At the PBE level, the (110) surface of rock-salt BaO (Fm-3m) (9.9 Å film) shows an average nearest-neighbour interatomic distance of 2.646 Å, a film thickness measured between the outermost atomic centers of 7.770 Å and a shortest nearest-neighbor distance of 2.582 Å. According to LAK, trigonal Li2ZrF6 (10-10) (P-31m, trigonal) (12.9 Å thick layer) has a calculated minimum direct band gap of 7.490 eV. At the PBE level, zinc-blende AlAs (F-43m, cubic) shows a mean atomic volume of 24 Å³/atom. Experimentally, AlAs (F-43m) has a volume of 22.67 Å³/atom (diffraction). At the r2SCAN level, a v_Al^{0} center in rhombohedral Sc2InAlO6 (R3, rhombohedral) (40-atom host supercell, chemical potentials taken from the elemental phases) shows an energy of formation of 13.2 eV.